Simulation summary

When RaSiN₂ (space group Cmce, no. 64) is calculated with r2SCAN, the calculated least direct gap is 3.35 eV and the calculated band gap with spin-orbit coupling is 3.26 eV.
We ran HSE06 on CuMg₂AlSe₄ (space group I4̄2m, no. 121) and found that its calculated least direct gap is 2.72 eV and its calculated band gap with spin-orbit coupling is 2.70 eV.
We ran r2SCAN on AgBi₂InS₅ (space group Cmc2₁, no. 36) and found that its calculated least direct gap is 1.35 eV and its calculated band gap with spin-orbit coupling is 0.98 eV.
When Rb₃HIBr (space group C2/m, no. 12) is calculated with HSE06, the calculated least direct gap is 3.95 eV, the calculated band gap with spin-orbit coupling is 3.51 eV and the calculated least direct gap with spin-orbit coupling is 3.95 eV.
When Tl₂SrCu₂F₇ (space group I4/mmm, no. 139) is calculated with HSE06, the calculated least direct gap is 0.44 eV.
We ran r2SCAN on Dy₆TeO₁₂ (space group R3̄, no. 148) (remark: 4f levels left out) and found that its calculated least direct gap is 3.70 eV, its calculated band gap with spin-orbit coupling is 3.53 eV and its calculated least direct gap with spin-orbit coupling is 3.69 eV.
When K₂MnP₂O₇ (space group P2₁/c, no. 14) is calculated with r²SCAN+U, the calculated least direct gap is 4.77 eV.
We ran HSE06 on BaLaAuSe₃ (space group P2₁/m, no. 11) and found that its calculated least direct gap is 1.44 eV, its calculated band gap with spin-orbit coupling is 1.37 eV and its calculated least direct gap with spin-orbit coupling is 1.40 eV.
We ran HSE06 on W₂MoTe₂Se₄ (space group P3m1, no. 156) and found that its calculated least direct gap is 0.78 eV, its calculated band gap with spin-orbit coupling is 0.47 eV and its calculated least direct gap with spin-orbit coupling is 0.47 eV.
We ran HSE06 on BaNbF₆ (space group C2/m, no. 12) and found that its calculated least direct gap is 2.29 eV.
When Ca5MgTe6 (space group C2/m) is calculated with r²SCAN+rVV10, the calculated least direct gap is 2.61 eV and the calculated band gap with spin-orbit coupling is 1.70 eV.
When C₂₂H₁₄Cl₂O (space group Pc, no. 7) is calculated with r²SCAN+rVV10, the calculated least direct gap is 2.39 eV.
When vacancy-ordered double perovskite Rb2TeBr6 (space group Fm-3m) is calculated with HSE06, the calculated least direct gap is 2.76 eV, the calculated band gap with spin-orbit coupling is 2.33 eV and the calculated least direct gap with spin-orbit coupling is 2.64 eV. Experiment gives it an optical gap of 2.0 eV (300 K, diffuse reflectance).
When C₁₃H₉CdNO₄ (space group C2/c, no. 15) is calculated with HSE06, the calculated least direct gap is 4.62 eV and the calculated band gap with spin-orbit coupling is 4.62 eV.
When Tl3Sr2PaO6 (space group C2/m) is calculated with r2SCAN, the calculated least direct gap is 2.42 eV and the calculated band gap with spin-orbit coupling is 2.12 eV.
We ran HSE06 on Na2AlVF7 (space group Imma) and found that its calculated least direct gap is 3.48 eV.